AsCrNi (space group P-62m), +4.5% [11-20]/[1-100] shear strain by PBE → net magnetic moment μ 0.9 Bohr magnetons per atom; vs measured: unstrained AsCrNi (P-62m): saturation moment per atom 0.3713 μB (powder, 4.2 K, SQUID magnetometry)